DFT results

With r2SCAN, we obtain for monoclinic WSiC2 (space group Cm) (-0.5% uniaxial strain along [100]) a largest C–ligand distance in the first coordination shell of 2.165 Å and a strain averaged over the two transverse directions of 0.137 %.
Calculations on orthorhombic YAlIn2N4 (space group Pmm2) with r2SCAN yield a calculated density of 6.815 g/cm3, a mean nearest-neighbour distance of 2.225 Å, a lattice constant a of 3.241 Å, a unit cell dimension b of 4.651 Å, a length of lattice vector c of 6.492 Å and an average In-site bond length (6 nearest neighbors) of 2.343 Å.
Calculations on orthorhombic Au2GeS3 (space group Fdd2) with PET-OMat-S (machine-learned potential) yield a θ_D^el of 154.2 K.
Experiment gives LaScO3 (Pnma) at ambient pressure a band gap of 6.0 eV (onset of optical conductivity). With PBE, we obtain for rhombohedral lanthanum scandate (space group R-3c) (at 4 GPa) a calculated E_g^dir of 4.121 eV.
Calculations on monoclinic GaAl2N3 (space group Cm) (Cm order with 44% unlike pairs) with PBE+D3 (remark: doubtful: it includes the strain energy of another functional's geometry) yield a formation energy from the elements of -1.09 eV/atom.
With AM05, we obtain for a nanosheet of Ga2Sb2S3Te2Se (remark: doubtful) an electron affinity χ of 3.83 eV.
With WC, we obtain for orthorhombic B3NAs2 (space group Imm2) (remark: doubtful: the gap is so narrow that the bands may be inverted) an electron effective mass m* of 0.41 mₑ.
With revPBE+D3(BJ), we obtain for Zn2HgSeTe2 (space group I-4m2) (remark: doubtful: the gap is so narrow that the bands may be inverted) a directionally averaged hole effective mass (harmonic mean) of 0.080 mₑ.
Calculations on rhombohedral Hg3ZnSSe3 (space group R3m) with Stillinger-Weber (force field) yield a Voigt–Reuss–Hill shear modulus of 22.17 GPa, an aggregate Young's modulus Y (VRH) of 59.14 GPa, an elastic tensor component C11 of 89.41 GPa, an elastic tensor component C12 of 43.58 GPa, an elastic tensor component C13 of 42.58 GPa and an elastic tensor component C33 of 97.81 GPa.
Calculations on trigonal VNbN (space group P3m1) with r2SCAN yield a DOS within ~0.2 eV of E_F of 0.473 states/eV per atom and an average Fermi velocity of 4.727 10⁵ m/s.
With PET-OMat-S (machine-learned potential), we obtain for trigonal HfZr3Nb2N6 (space group P3m1) a Voigt–Reuss–Hill shear modulus of 121.8 GPa, an aggregate Young's modulus Y (VRH) of 314.6 GPa, an elastic tensor component C11 of 404.4 GPa, an elastic tensor component C12 of 159.5 GPa, an elastic tensor component C13 of 195.4 GPa and an elastic tensor component C33 of 357.2 GPa.
With PBE+D3, we obtain for monoclinic MgZn5O6 (space group Cm) a directionally averaged hole effective mass (harmonic mean) of 0.618 mₑ.
With r²SCAN+rVV10, we obtain for rhombohedral Zn3HgTe4 (space group R3m) (remark: doubtful: it includes the strain energy of another functional's geometry) a formation energy from the elements of -0.42 eV/atom.
With PBE, we obtain for cubic Ni2AlO4 (space group Fd-3m) a Poisson's ratio (Hill) of 0.393, a polycrystalline longitudinal elastic wave velocity v_l of 7.139 km s⁻¹, a polycrystalline shear wave velocity of 3.002 km s⁻¹ and a θ_D^el of 473.4 K.
With PET-OMat-S (machine-learned potential), we obtain for trigonal GeSi2 (space group P3m1) a volume per atom of 21.4 Å3/atom.
Calculations on trigonal AlInGa2O6 (space group P-3m1) with PBE yield a formation energy from the elements of -1.96 eV/atom.
Measurements on NbC (Fm-3m) find a C44 of 150 GPa (rock salt, single crystal), a Poisson's ratio of 0.21 (fcc) and a Debye temperature of 740 K (NaCl type, from elastic constants). With optB88-vdW, we obtain for cubic niobium carbide an elastic tensor component C44 of 161.9 GPa, a Poisson's ratio (Hill) of 0.230, a polycrystalline longitudinal elastic wave velocity v_l of 8.574 km s⁻¹, a polycrystalline shear wave velocity of 5.079 km s⁻¹ and a θ_D^el of 743.1 K.
Calculations on Ag2InN2I (space group I-4m2) with PBEsol yield a volume per atom of 17.2 Å3/atom.
Experiment gives Mo4GaSe8 (F-43m) a volume of 20.20 Å³/atom (100 K, diffraction). With PET-OMat-S (machine-learned potential), we obtain for lacunar spinel Mo4GaSe8 a volume per atom of 20.9 Å3/atom.
With PBE, we obtain for Ba2ZrSnO6 (space group P4/mmm) (remark: doubtful) a directionally averaged hole effective mass (harmonic mean) of 1.181 mₑ.
With PBE, we obtain for tetragonal RuCoTiSi6 (space group I4mm) a calculated density of 4.721 g/cm3, a mean nearest-neighbour distance of 2.413 Å, a lattice constant a of 3.575 Å, a length of lattice vector c of 20.72 Å and an average Ti-site bond length (8 nearest neighbors) of 2.637 Å.
With PBE, we obtain for LaNi5In (space group P63/mmc) a magnetic moment per atom of 0.09 Bohr magnetons per atom.
With rev-vdW-DF2, we obtain for hexagonal InBN2 (space group P-6m2) a DOS within ~0.4 eV of E_F of 0.304 states/eV per atom.
Calculations on tetragonal Pd3Pt5 (space group I4/mmm) with vdW-DF-C09 yield a calculated band gap of 0.00 eV.
Calculations on Al9PtNi2 (space group P4/mmm) with PBEsol yield a volume per atom of 14.2 Å3/atom.
Calculations on trigonal Fe2Pt (space group P-3m1) with PBEsol yield a calculated density of 13.07 g/cm3, a mean nearest-neighbour distance of 2.587 Å, a lattice constant a of 2.653 Å, a length of lattice vector c of 6.392 Å and an average Pt-site bond length (12 nearest neighbors) of 2.656 Å.
Calculations on cubic Ca2HgSb (space group Fm-3m) (+1% biaxial strain in the (111) plane) with PBEsol yield a volume per atom of 27.3 Å3/atom.
With CHGNet 0.3.0 (machine-learned potential), we obtain for trigonal LaBiAl2O6 (space group P3m1) (at 2.5 GPa) a volume per atom of 13.4 Å3/atom.
With GLLB-SC, we obtain for tetragonal InGa2P3 (space group I-4m2) (+6.75% shear strain between [100] and [001]) an electron effective mass m* of 0.20 mₑ.
Calculations on cubic hafnium(IV) nitride (space group I-43d) with PET-OMat-S (machine-learned potential) yield a formation energy from the elements of -1.66 eV/atom.
Calculations on Mg2Zn3O5 (space group Imm2) with r²SCAN+D3(BJ) yield an electron effective mass m* of 0.28 mₑ.
With PBEsol, we obtain for Zr2Mo2C3Si (space group P63mc) (+1.5% uniaxial strain along [1-100]) a calculated band gap of 0.00 eV.